Simulation summary

AlB2-type yttrium diboride (space group P6/mmm, no. 191) | LDA | bulk modulus: 182 GPa
AlCoCu2 (space group P4mm, no. 99) | MACE-MPA-0 (machine-learned potential) | bulk modulus: 152 GPa
WTiN (space group R3m, no. 160) | SevenNet-l3i5 (machine-learned potential) | bulk modulus: 236 GPa
Hf4SiGe3S4 (space group I-42m) | PET-OMAD-S (machine-learned potential) | bulk modulus: 132 GPa
ScAgS2 (space group P3m1) | SevenNet-0 (machine-learned potential) | bulk modulus: 62 GPa
RhCuAl2 (space group P4/mmm, no. 123) | PBE | bulk modulus: 153 GPa
CdZn2SeTe2 (space group I-4m2, no. 119) | Stillinger-Weber (force field) | bulk modulus: 56 GPa
alpha-Ta2C (space group P-3m1) | PET-OMAD-S (machine-learned potential) | bulk modulus: 232 GPa
3C-gallium phosphide | PET-OMAD-S (machine-learned potential) | bulk modulus: 78 GPa [experiment: bulk modulus 88.7 GPa]
RbKBr2 (space group P4/mmm) | PBEsol | bulk modulus: 15 GPa
SnSb (space group Fm-3m), on the lattice of SnAs | PET-OMat-S (machine-learned potential) | bulk modulus: 122 GPa
MoVC (space group P3m1, no. 156) | PET-OMat-S (machine-learned potential) | bulk modulus: 235 GPa